Calculated properties

Task: estimate the HSE06 hybrid DFT result for rock salt strontium monotelluride (Fm-3m, cubic).
Answer: theoretical E_gap 2.44 eV
Experimentally, it has a smallest direct gap of 3.6 eV (optical spectroscopy).

Q: What does r2SCAN meta-GGA give for trigonal Mo2AlN5 (P-3, trigonal)?
A: The formation energy is -0.68 eV per atom.

Task: estimate the r2SCAN meta-GGA result for the (1 0 1) face of orthorhombic AgNi2Y6 (Immm, orthorhombic) (NM calculation).
Answer: surface energy per unit area 1.07 J m⁻²

Q: What does r2SCAN meta-GGA give for tetragonal CoMnHf2 (P4/mmm, tetragonal)?
A: The density is 12.56 g cm⁻³, the energy above the convex hull of competing phases is 62 meV per atom, the atomization energy per atom is 5.42 eV per atom and the density of states at the Fermi level is 0.45 per eV per atom.

Task: estimate the r2SCAN meta-GGA result for monoclinic In2CuGeO6 (C2/m, monoclinic).
Answer: density 5.92 g cm⁻³, energy above the convex hull of competing phases 195 meV per atom and atomization energy per atom 4.40 eV per atom

Q: What does r2SCAN meta-GGA give for CrV2O7 (I-4m2) (remark: the magnetic order is undecided)?
A: The net spin moment is 0.20 μ_B/atom.

Task: estimate the HSE06 hybrid DFT result for cubic Ti4Pd3CaO12 (Im-3, cubic).
Answer: theoretical E_gap 2.14 eV

Q: What does r2SCAN meta-GGA give for the (1 1 1) face of cubic CuMg (Pm-3m, cubic)?
A: The electron work function is 3.78 eV.

Q: What does r2SCAN meta-GGA give for orthorhombic Cu2V3 (Fmmm, orthorhombic) (remark: the magnetic order is undecided)?
A: The highest magnetic moment on any atom is 0.40 μB, the magnetization is 0.00 T, the Fermi-level spin polarization magnitude is 0.00 % and the E(lowest non-FM order) − E(FM) is -1 meV per magnetic atom.

Task: estimate the r2SCAN+rVV10 result for Ag2CdSiTe2Se2 (C2).
Answer: net spin moment 0.00 μ_B/atom

Q: What does r2SCAN+rVV10 give for trigonal FeLiSe2 (P3m1, trigonal)?
A: The V/N is 22.8 Å3/atom.

Q: What does r2SCAN+rVV10 give for tetragonal Cu5Se3 (I4/mmm, tetragonal)?
A: The V/N is 16.9 Å3/atom.

Q: What does r2SCAN meta-GGA give for the (1 0 0) face of orthorhombic Li5PS4Cl2 (Amm2, orthorhombic)?
A: The surface energy per unit area is 0.28 J m⁻².

Task: estimate the DFT (PBEsol) result for YFeC (P42/mmc) (remark: the magnetic order is undecided).
Answer: highest magnetic moment on any atom 1.14 μB, magnetization 0.29 T, Fermi-level spin polarization magnitude 42 % and E(lowest non-FM order) − E(FM) 0.0 meV per magnetic atom

Q: What does r2SCAN meta-GGA give for monoclinic Ca2BaO3 (C2/m, monoclinic)?
A: The density is 4.59 g cm⁻³, the energy above the convex hull of competing phases is 33 meV per atom and the atomization energy per atom is 5.49 eV per atom.

Q: What does r2SCAN+U give for NdCuO3 (Pbcm)?
A: The G-modulus is 61 GPa and the tensile modulus is 160 GPa.

Task: estimate the r2SCAN+DMFT on the frontier bands at 600 K, paramagnetic result for hexagonal NbNa2Se3 (P63/mcm, hexagonal) (bands: r2scan, kelvin: 600).
Answer: PM-phase bandgap Eg with the frontier bands treated in DMFT 0.0 eV and long-lived local moment along one axis from paramagnetic DMFT on the frontier bands 0.7 μB

Task: estimate the r2SCAN+U with independent particles and HSE06's gap result for monoclinic FeCdBiSrO6 (P21, monoclinic) (gap: HSE06, wavelength: 589, thickness: 500).
Answer: spread in the absorption edge across light polarizations 0.18 eV, absorption coefficient at 589 nm 0.06 per μm, theoretical maximum solar cell efficiency for a film 500 nm thick 10.8 % and high-frequency dielectric constant ε∞ in the independent-particle approximation 5.53

Q: What does r2SCAN meta-GGA give for orthorhombic tricobalt tetraselenide (Cmmm, orthorhombic)?
A: The net spin moment is 0.00 μ_B/atom.

Q: What does r2SCAN meta-GGA give for monoclinic TiMnCaN3 (C2/m, monoclinic)?
A: The formation energy is -1.30 eV per atom.

Task: estimate the r2SCAN+U result for the (01-12) surface of CrMoO3 (R3c).
Answer: surface energy per unit area 1.55 J m⁻²

Q: What does r2SCAN meta-GGA give for trigonal Cu3V5Nb2 (P-3m1, trigonal)?
A: The net spin moment is 0.02 μ_B/atom.

Q: What does r2SCAN+rVV10 give for monoclinic Sn2MgSb2 (C2, monoclinic)?
A: The formation energy is -0.15 eV per atom.

Task: estimate the r2SCAN meta-GGA result for monoclinic Al5PdCu4O10 (C2/m, monoclinic).
Answer: formation energy -2.26 eV per atom